Calculations on Y2Cu4Pb5 [I4/mmm, No. 139] with HSE06 yield a N(E) within ~0.4 eV of EF of 0.393 states/eV per atom. Calculations on Ge2Sn3C3 [Pm, No. 6] (-0.75% axial strain in the [100] direction) with LDA yield a calculated band gap of 0.0 eV. With HISS, we obtain for CoPt2Ni8 [C2/m, No. 12] ((010) biaxial strain, ε = +1%) a N(E) within ~0.4 eV of EF of 0.262 states/eV per atom, a spin polarization P close to the Fermi level of -20.08 % and a largest local magnetic moment (spin contribution) of 2.033 μB. In experiments on CaMn2P2 (P-3m1), the ordered moment is 4.2 μB (for Mn, give or take 0.5, at a low temperature, by neutron diffraction, on a single crystal). Calculations on CaMn2P2 [I4/mmm, No. 139] (in the ferromagnetic phase) with r2SCAN yield a N(E) within ~0.4 eV of EF of 0.661 states/eV per atom, a spin polarization P close to the Fermi level of 6.33 % and a largest local magnetic moment (spin contribution) of 2.574 μB. Calculations on ordered Sr0.25Ca0.75Po [Pm-3m, No. 221] (+1.5% equibiaxial strain in (110), other strain components zero) with PET-MAD-S 1.6 (machine-learned potential) yield a strain energy of 4.266 meV atom⁻¹ and a mean in-plane stress σ∥ (positive = tensile) of 1.235 GPa. Measurements on unstrained Cr (bcc, Im-3m) find a band gap of 0 eV (a metal, no gap). Calculations on bcc Cr ((001) biaxial strain, ε = +0.5%) with LDA yield a calculated band gap of 0.0 eV. Calculations on Ta4FeCu3 [P4/mmm, No. 123] with PBEsol yield a V/N of 14 Å^3/atom. Calculations on A15 V3Ir [Pm-3n] (+1.2% biaxial strain in the (110) plane) with PBEsol (remark: doubtful) yield a N(E) within ~0.2 eV of EF of 0.737 states/eV per atom. With HSE06, we obtain for SrMgZn2In2 [P-3m1, No. 164] a V/N of 24 Å^3/atom. In the lab, unstrained As2S3 (amorphous, glass) shows a band gap of 2.4 eV (approximate value). With rev-vdW-DF2, we obtain for As2S3 [P-1] (+1.5% uniaxial strain along [010]) a calculated band gap of 1.6 eV. Calculations on Mg3Cd2HgTe6 [Cm, No. 8] (+1.5% axial strain in the [100] direction) with r2SCAN yield a harmonic average of the effective mass of holes over crystal directions of 0.350 m_e, a strain energy of 0.899 meV atom⁻¹ and a stress along the uniaxial loading direction (positive for tension) of 0.579 GPa. Calculations on Rb2SrSn2S4 [C2/m, No. 12] (+2% equibiaxial strain in (001), other strain components zero) with r2SCAN yield a strain energy of 4.198 meV atom⁻¹ and a mean in-plane stress σ∥ (positive = tensile) of 1.103 GPa. Calculations on Ga4Al2P3As3 [Pm, No. 6] (+3.6% axial strain in the [100] direction) with PBEsol+D3(BJ) yield a harmonic average of the effective mass of holes over crystal directions of 0.170 m_e. In the lab, Ba2LuRuO6 (Fm-3m) shows a volume of 14.15 Å³/atom (diffraction). With PBEsol, we obtain for double perovskite Ba2LuRuO6 (initial symmetry P-1) (remark: not the ground state) a V/N of 14 Å^3/atom. Calculations on Ta4NbV3Fe4 [P2/m, No. 10] with vdW-DF2 yield a V/N of 15 Å^3/atom. With PBEsol, we obtain for Ge3Si3N8 [R3] (on the lattice of Zr3Si3N8) (remark: doubtful) a harmonic average of the effective mass of holes over crystal directions of 1.313 m_e. Calculations on P2S3 [P21/c, No. 14] with r²SCAN+D3(BJ) yield a calculated minimum direct energy gap of 2.518 eV. Calculations on C8H10N2 [P21/c, No. 14] with GW (G0W0 from PBEsol) yield a calculated band gap of 9.5 eV. With r2SCAN, we obtain for Zr3MoC4 [I4/mmm, No. 139] a bulk modulus B of 255 GPa. With LAK, we obtain for Ga3N2As [R3, No. 146] (remark: doubtful: it includes the strain energy of another functional's geometry) a formation energy of -0.3 eV/atom. Calculations on Sc2Ti2CdSb [I4mm, No. 107] with PBEsol+DMFT yield a calculated band gap of 0.0 eV. With optB88-vdW, we obtain for Mo3Pt5 [Pmm2] (+3.6% uniaxial strain along [100]) a N(E) within ~0.2 eV of EF of 0.869 states/eV per atom. Calculations on Mg2Pb2Zn3S7 [Cm, No. 8] with PBEsol yield a harmonic average of the effective mass of holes over crystal directions of 1.378 m_e. Calculations on Pd6AuCu2Sn3 [Pmmm, No. 47] ((010) biaxial strain, ε = -2.25%) with HSEsol+SOC yield a N(E) within ~0.4 eV of EF of 0.368 states/eV per atom. With PET-OMat-S (machine-learned potential), we obtain for ordered Cu2Zn0.5Cd0.5SnS4 [C2, No. 5] ((001) biaxial strain, ε = -2%) a V/N of 21 Å^3/atom. Calculations on Pb3Sn3S4Se2 [P3m1, No. 156] (-3% axial strain in the [11-20] direction) with r2SCAN (remark: doubtful: the cells may differ in a second way, such as a distortion that only some of them made, so their differences needn't come from the stated change) yield an a-axis lattice constant of 4.263 Å, a c of 20.97 Å, a theoretical density of 6.557 g/cc, a mean NN distance of 2.820 Å, a minimum distance from Pb to its nearest neighbors of 2.840 Å and a maximum distance from Pb to its first-shell neighbors of 3.149 Å. With MS0, we obtain for Nb5Te2 [I4/mmm, No. 139] (+2% equibiaxial strain in (001), other strain components zero) a N(E) within ~0.2 eV of EF of 0.855 states/eV per atom. Calculations on Fe5Ge [P-3m1, No. 164] ((11-20) biaxial strain, ε = +1%) with mBEEF yield a N(E) within ~0.2 eV of EF of 0.687 states/eV per atom, a spin polarization P close to the Fermi level of -40.04 % and a largest local magnetic moment (spin contribution) of 2.563 μB. With r2SCAN, we obtain for RuNiAl2 [P4/mmm, No. 123] ((100) biaxial strain, ε = +1%) a c of 3.042 Å, a theoretical density of 7.005 g/cc, a mean NN distance of 2.532 Å, a minimum distance from Ni to its nearest neighbors of 2.532 Å, a maximum distance from Ni to its first-shell neighbors of 2.558 Å and a (100) out-of-plane strain of -0.627 %. With PBEsol, we obtain for CsCl3 [R-3m, No. 166] a lowest q = 0 optical phonon frequency ν_opt (minus sign if imaginary) of 37.22 cm^-1, an ε∞ (isotropic average) of 2.421, a n∞ (orientational average) of 1.556 and a birefringence (ne − no) of 0.452. Calculations on Ca2LuRuO6 [P4/mmm, No. 123] with SevenNet-l3i5 (machine-learned potential) yield a V/N of 13 Å^3/atom. Calculations on Ga3Te4 [C2/m] with PBEsol yield a N(E) within ~0.2 eV of EF of 0.238 states/eV per atom.